Calculated properties

[DFT-r2SCAN] BaCaZn4As4 (space group Cmmm): volume = 22 Å³ per atom
[DFT-PBEsol] monoclinic NbMoCr3C2 (space group Cm), -2% uniaxial strain parallel to [001]: volume = 10 Å³ per atom
[DFT-r2SCAN] tetragonal LaMnGe (space group P4/nmm), +2% uniaxial strain parallel to [001] (remark: doubtful: it relaxed to a cell whose proportions differ from the given one's by over 8%): volume = 23 Å³ per atom
[MACE-MPA-0 (machine-learned potential)] tetragonal RuNi3Al4 (space group P4/mmm): volume = 12 Å³ per atom
[DFT-r2SCAN] monoclinic YInCu2Te4 (space group P2/m): volume = 28 Å³ per atom
[DFT-HSE06] CaF2-type PtAl2, -1% uniaxial strain parallel to [111]: volume = 17 Å³ per atom [expt.: unstrained PtAl2 (Fm-3m): volume = 17.20 Å³/atom (diffraction)]
[DFT-HSE06] orthorhombic SrYMg4Ir2 (space group Amm2): volume = 23 Å³ per atom
[AM05] tetragonal BaZrO3 (space group I4/mcm): volume = 15 Å³ per atom [expt.: BaZrO3 (Pm-3m): volume = 14.73 Å³/atom (diffraction)]
[DFT-r2SCAN] HfTiFe3Sb2 (space group Cm), Cm order: volume = 15 Å³ per atom
[MEAM (force field)] orthorhombic Fe5Al3 (space group Cmmm), -1.5% uniaxial strain parallel to [001]: volume = 12 Å³ per atom
[PET-OMAD-S (machine-learned potential)] orthorhombic In7N3As3Sb (space group Imm2): volume = 23 Å³ per atom
[SevenNet-l3i5 (machine-learned potential)] monoclinic K2Ti4O9 (space group C2/m), at 12 GPa: volume = 12 Å³ per atom
[PET-OMat-S (machine-learned potential)] A15 V3Au: volume = 14 Å³ per atom [expt.: V3Au (Pm-3m): volume = 15.57 Å³/atom (diffraction)]
[DFT-r2SCAN] monoclinic B6N3As2Sb (space group Cm): volume = 10 Å³ per atom
[r²SCAN+D3(BJ)] cubic ordered Ta0.25Nb0.75B (space group Pm-3m): volume = 12 Å³ per atom
[DFT-PBEsol] orthorhombic Pb2BiInS5 (space group Cmc21): volume = 24 Å³ per atom
[DFT-HSE06] β-TeO3, -2.4% uniaxial strain parallel to [0001]: volume = 12 Å³ per atom [expt.: unstrained TeO3 (R-3c): volume = 11.35 Å³/atom (diffraction)]
[DFT-r2SCAN] polar orthorhombic ZrO2, -3% equibiaxial strain in (010): volume = 11 Å³ per atom [expt.: unstrained ZrO2 (Pca21): volume = 11.28 Å³/atom (diffraction)]
[LDA+SOC] UNi4Zn (space group F-43m), +1.6% biaxial strain in the (001) plane: volume = 13 Å³ per atom
[DFT-PBEsol] OsTlBr6 (space group R-3m): volume = 30 Å³ per atom
[DFT-r2SCAN] rhombohedral Ag8In3Sn (space group R3m): volume = 20 Å³ per atom
[DFT-HSE06] monoclinic ordered Ag2CdSi0.5Ge0.5Se2Te2 (space group C2): volume = 29 Å³ per atom
[DFT-PBEsol] rhombohedral Ca4Ag3Ge (space group R-3m): volume = 24 Å³ per atom
[SCAN] Ga4NP2As (space group P3m1): volume = 19 Å³ per atom
[SevenNet-l3i5 (machine-learned potential)] orthorhombic VS (space group Pnma), +1.6% uniaxial strain parallel to [100]: volume = 14 Å³ per atom [expt.: unstrained VS (Pnma): volume = 14.11 Å³/atom (diffraction)]
[DFT-HSE06] YPd5Al4 (space group P4/mmm), -0.75% uniaxial strain along [100]: volume = 15 Å³ per atom
[r²SCAN+rVV10] trigonal VW3Se5Te3 (space group P3m1): volume = 23 Å³ per atom
[r²SCAN+D3(BJ)] monoclinic CH5NO2 (space group Pc), at 2 GPa: volume = 8 Å³ per atom
[OFR2] Au2InSn (space group R-3m) (remark: doubtful: it relaxed to a cell whose proportions differ from the given one's by over 8%): volume = 22 Å³ per atom
[DFT-r2SCAN] BaCaPH (space group P63mc): volume = 27 Å³ per atom
[PET-OMat-S (machine-learned potential)] trigonal Sr3ZnSb2O9 (space group P-3m1): volume = 13 Å³ per atom
[PET-OMat-S (machine-learned potential)] hexagonal U2NiZnSn2 (space group P-6m2): volume = 20 Å³ per atom